crystal & symmetry & system & observed & theory & remark & result \\
\hline
Ba2BiSbO4Cl2 & Amm2 & - & - & mBJ & - & calculated widest band gap in the vicinity of the Fermi level 3.922 eV; calculated gap between the highest occupied and lowest unoccupied levels 3.922 eV \\
BaMg2Tl & Fm-3m & Zn-for-Tl substitution (ZnTl), substitution level 1/8 & - & GGA-PBEsol & - & D(E) averaged from about 0.4 eV below to about 0.4 eV above E_F 0.412 states/eV per atom \\
KNaSb2O6 & R3 & neutral Na-on-K antisite defect (NaK), 40-atom supercell, elemental reference states & - & SevenNet-0 (machine-learned potential) & - & formation energy 0.1 eV \\
HZO & I-4m2 & Y-for-Zr substitution (YZr), 20% Y doping & - & r²SCAN & - & unit-cell parameter a 4.031 angstrom; lattice parameter c 10.69 angstrom; average of the 6 shortest interatomic distances from the doping site 2.237 angstrom; relative change in mean atomic volume 2.084 % \\
germanium nitride & P31c & - & - & HSE03 & - & calculated widest band gap in the vicinity of the Fermi level 3.489 eV; calculated gap between the highest occupied and lowest unoccupied levels 3.489 eV \\
Zn4ZrSb2As2 & P4/mmm & Bi-for-Zr substitution (BiZr), substitution level 1/4 & - & r2SCAN+rVV10 & - & D(E) averaged from about 0.4 eV below to about 0.4 eV above E_F 0.228 states/eV per atom \\
(010)-oriented SnGeSi surface & Cm & 6.3-Å-thick slab passivated with hydrogen & - & HSE & - & calculated bandgap 2.0 eV \\
half-Heusler MgCuSn & - & neutral Mg-on-Sn antisite defect (MgSn), 24-atom host supercell & - & GGA-PBEsol & - & mean outward relaxation of the nearest neighbours around the defect 0.046 angstrom; largest displacement magnitude among host-lattice atoms 0.046 angstrom \\
Sn2S3Se & P3m1 & neutral Se vacancy, under +1% of biaxial strain in the (0001) plane, 24-atom cell & - & PBE+D3(BJ) & - & mean outward relaxation of the nearest neighbours around the defect 0.016 angstrom; largest displacement magnitude among host-lattice atoms 0.588 angstrom \\
SrBiO2Cl & Cmcm & - & - & PET-OMat-S (machine-learned potential) & - & volume per atom 21 A^3/atom \\
4H-SnS2 & P63mc & Cl substituting for S (site 2 of 2), 25% Cl & undoped SnS2 (4-layer polytype, P63mc): band gap = 2.22 eV (optical absorption) & PBE+D3(BJ)+SOC & doubtful & calculated widest band gap in the vicinity of the Fermi level 0.754 eV \\
CdI2-type platinum diselenide & - & freestanding sheet, layer count 2 & - & PBE+D3(BJ) & - & calculated minimum direct band gap 0.816 eV \\
HfZrSe2Te2 & Pm & freestanding sheet, 1L & - & GGA-PBE & - & D(E) averaged from about 0.2 eV below to about 0.2 eV above E_F 0.195 states/eV per atom \\
ScGaN2 & P3m1 & (11-20) surface, 5.1 Å film & - & vdW-DF-C09 & - & EA 2.8 eV \\
AlIn3P2As2 & Pm & - & - & GGA-PBE & - & enthalpy of formation -0.3 eV per atom \\
(111)-oriented bcc iron surface & - & 4.8 Å thick & - & GGA-PBEsol & - & D(E) averaged from about 0.2 eV below to about 0.2 eV above E_F 1.383 states/eV per atom; spin polarization near E_F -12.80 %; largest atomic spin magnetic moment 2.795 Bohr magnetons \\
Ga8SbAs7 & P-4m2 & two widely spaced dopants & - & SevenNet-l3i5 (machine-learned potential) & - & pair interaction energy (negative = attractive) 0.004 eV \\
NiPd & - & (110) film, about 8 Å thick ({100} on the underlying cubic axes), with Cu for the outermost Ni & - & GGA-PBE & - & calculated bandgap 0.0 eV \\
SnSi3Ge3C & Cm & - & - & GGA-PBEsol & - & enthalpy of formation 0.3 eV per atom \\
RuWO5 & Amm2 & F-for-O substitution (FO) (next to 2 Ru and 1 W), 5% F doping & - & r²SCAN & - & D(E) averaged from about 0.4 eV below to about 0.4 eV above E_F 0.216 states/eV per atom \\
In4PAs2Sb & P3m1 & Se-for-P substitution (SeP), substitution level 1/4 & - & LAK & doubtful: it includes the strain energy of another functional's geometry & substitution energy E_sub -0.1 eV \\
Bi2SnGeO7 & Imma & - & - & SevenNet-l3i5+D3(BJ) (machine-learned potential) & - & θ_D^el 407.5 K \\
WMo & Cmmm & - & - & LDA (VWN) & - & D(E) averaged from about 0.2 eV below to about 0.2 eV above E_F 0.548 states/eV per atom; average electron speed at the Fermi level 7.777 10⁵ m/s \\
Sn2AsP & P4/mmm & - & - & r²SCAN & - & K_0 77 GPa \\
(10-11)-oriented rhombohedral GST124 surface & - & 11.2 Å thick & - & r²SCAN & doubtful & D(E) averaged from about 0.2 eV below to about 0.2 eV above E_F 0.333 states/eV per atom \\
LiHg3 & P63/mmc & neutral missing Li atom (VLi), 24-atom host supercell & - & GGA-PBEsol & doubtful & D(E) averaged from about 0.4 eV below to about 0.4 eV above E_F 0.287 states/eV per atom \\
MgZnO2 & - & slab cut parallel to the (001) plane, ~9 Å thick ({100} of the parent cubic lattice), outermost Zn replaced by Ca & - & GGA-PBE & - & EA 1.4 eV \\
(100)-oriented LaCu2Si2 surface & I4/mmm & 6.2 Å thick & - & GGA-PBEsol & - & workfunction 3.9 eV \\
Na3BN2 & P21/c & neutral B self-interstitial (B(i)), 24-atom supercell, elemental reference states & - & MACE-MPA-0+D3(BJ) (machine-learned potential) & - & formation energy 2.2 eV \\
TiO2(B) & C2/m & (110) surface, 3.6 Å film & TiO2 (P42/mnm): ionisation energy = 8.2 eV ((110) face) & GGA-PBEsol & - & valence band maximum below the vacuum level 7.5 eV \\
(100)-oriented Sc4InN5 surface & C2/m & 4.6 Å thick & - & GGA-PBE & doubtful: it includes the strain energy of another functional's geometry & E_surf 3.4 J/m2 \\
Sn3Si7 & Cm & neutral Sn vacancy (site 3 of 3), 30-atom cell, Sn-rich & - & r2SCAN+rVV10 & doubtful: it includes the strain energy of another functional's geometry & formation energy 3.1 eV \\